DFT results

compound & symmetry & case & experiment & functional & remark & result \\
\hline
CdSnPbCl₆ & P312 & - & - & DFT-r2SCAN & doubtful & m_h* (harmonic average over directions) 0.908 m_0 \\
In₄ScAlN₆ & P3m1 & at p = 10 GPa & - & PET-OMat-S (machine-learned potential) & without LO-TO splitting & highest phonon wavenumber at q = 0 (without LO–TO splitting) 771 1/cm \\
AlB2-type HfB₂ & P6/mmm & - & volume = 9.90 Å³/atom (diffraction) & rSCAN & - & volume 9.9 A^3/atom \\
SbTaP2Cl2 & P-6m2 & on the lattice of SbTaAs2Cl2 & - & DFT-r2SCAN & - & near-Fermi-level density of states (DOS, window half-width ≈ 0.2 eV) 0.465 states/eV per atom \\
Sr₂CaRu₃O₉ & P4/mmm & - & - & DFT-r2SCAN & - & net magnetic moment μ 0.42 Bohr magnetons per atom \\
Al₄SbAs₃ & Amm2 & - & - & DFT-r2SCAN & doubtful & average electron effective mass 0.21 m_0 \\
MnFeSi₄ & I422 & - & - & MACE-MPA-0 (machine-learned potential) & - & C44 46.77 GPa; VRH Poisson's ratio 0.287; polycrystalline longitudinal sound velocity 6.840 km s⁻¹; transverse sound velocity v_t of the polycrystalline aggregate 3.736 km s⁻¹; Debye temperature from elastic constants 533.8 K \\
PbCdSSe & P4/mmm & - & - & DFT-PBEsol & - & bulk modulus B 62 GPa \\
Al₂SnO₅ & P-1 & - & - & DFT-PBE & - & average electron effective mass 0.34 m_0 \\
Cr2O3 & R-3c & - & volume = 9.65 Å³/atom (diffraction) & rigid-ion Morse (force field) & - & volume 9.8 A^3/atom \\
Co2NiSi6 & I4/mmm & +2% biaxial strain in the (001) plane, other dimensions held & - & DFT-PBE & - & near-Fermi-level density of states (DOS, window half-width ≈ 0.2 eV) 0.269 states/eV per atom \\
Mo4Se3S5 & Cm & -1.2% biaxial strain in the (100) plane & - & r2SCAN+D3(BJ) & - & volume 18.5 A^3/atom \\